DFT results

With r2SCAN+U, we obtain for MnV₄O₅ in #12 an E(lowest non-FM order) − E(FM) of -331 meV per magnetic atom.
With HSE, we obtain for Li₂Fe₃VO₈ in #44 a calculated direct band gap of 3.20 eV, a volumetric mass density of 4.21 g/cc and an energy above the lowest-energy combination of other phases of 64 meV/atom.
Calculations on Mo₉P in #25 with GGA-PBE yield an E_form of -0.11 eV per atom.
Calculations on Lu(OH)F2 in Pnma with r²SCAN yield a mean atomic volume of 10.3 Å^3/atom.
With r²SCAN, we obtain for Th3RhIr2P3 in I41md a mean atomic volume of 20.0 Å^3/atom.
Calculations on sodium aluminum hydride (NaAlH₄) in #63 with GGA-PBE yield a mean atomic volume of 14.8 Å^3/atom. As measured, NaAlH4 (I41/a) has a volume of 11.92 Å³/atom (diffraction).
With r2SCAN+U, we obtain for sodium dititanate (Na₂Ti₂O₅) in #43 a volumetric mass density of 2.57 g/cc. In experiments on Na2Ti2O5 (orthorhombic), the density is 3.42 g/cm³.
Calculations on RbLiCl₂ in #63 with r2SCAN0 yield a net magnetization of 0.00 μB per atom.
Calculations on Fe₃Co in #123 with r²SCAN yield a volumetric mass density of 8.21 g/cc, an energy above the lowest-energy combination of other phases of 5 meV/atom, a cohesive energy per atom of 4.81 eV per atom and a DOS(E_F) of 0.31 per eV per atom.
Calculations on BeAl₂SiN₄ in #7 with r²SCAN yield an E_form of -1.50 eV per atom.
Calculations on MnCoNi₂ in #139 with r²SCAN yield a mean atomic volume of 11.4 Å^3/atom.
With r²SCAN, we obtain for Li₂Co₃S₄ in #15 an E_form of -0.74 eV per atom.
Calculations on Co₂AuBe₂ in #139 with r²SCAN yield a mean atomic volume of 10.9 Å^3/atom.
Calculations on Nb₅Pd₄P₄ in #87 with GGA-PBE yield a net magnetization of 0.00 μB per atom.
Calculations on hafnium silicon telluride (HfSiTe) in #129 with r2SCAN+rVV10 yield an ionisation energy of a free-standing layer of 4.81 eV, a vacuum level offset ΔE_vac between the two sides of an isolated layer of 0.00 eV, a calculated E_g(monolayer) − E_g(bulk) of 0.00 eV, a net magnetic moment per unit area of a freestanding monolayer of 0 μB per nm² and an exfoliation energy (E_exf) of 27.4 meV Å⁻².
With r2SCANh, we obtain for LuCd₂NbO₆ in #146 an E_form of -2.52 eV per atom.
With r²SCAN, we obtain for Ba₂NCl in #166 a high-frequency dielectric constant ε_∞ (r2SCAN) of 4.73.
With HSE, we obtain for HgCdS₂ in #122 a calculated direct band gap of 1.25 eV.
Calculations on ZnAl₂GeN₄ in #36 with r²SCAN yield an E_form of -0.97 eV per atom.
With r²SCAN, we obtain for TlAuS₂ in #14 an E_form of -0.24 eV per atom.
With r²SCAN, we obtain for EuAgIn in Imm2 a mean atomic volume of 26.1 Å^3/atom.
Calculations on ThCr2Si2-type BaZn₂P₂ with GGA-PBE yield an E_form of -0.69 eV per atom.
With GGA-PBE, we obtain for potassium chromium trifluoride (KCrF₃) in #152 a volumetric mass density of 3.25 g/cc, an energy above the lowest-energy combination of other phases of 119 meV/atom and a cohesive energy per atom of 4.17 eV per atom.
With r2SCAN+U, we obtain for Sr₂CoTiO₆ in #225 a mean atomic volume of 11.2 Å^3/atom.